C20H20F6O4PS12 (P-1): theory against experiment

Volume
- calculated, r2SCAN+D4: 11.79 Å³/atom
- calculated, HSE06+D3(BJ): 11.69 Å³/atom
- calculated, BEEF-vdW: 13.36 Å³/atom
- calculated, r2SCAN+D3(BJ): 11.7 Å³/atom
- calculated, rVV10: 11.74 Å³/atom
- calculated, vdW-DF2: 12.5 Å³/atom
- calculated, r2SCAN+rVV10: 11.58 Å³/atom
- measured: 12.20 Å³/atom (293 K, diffraction)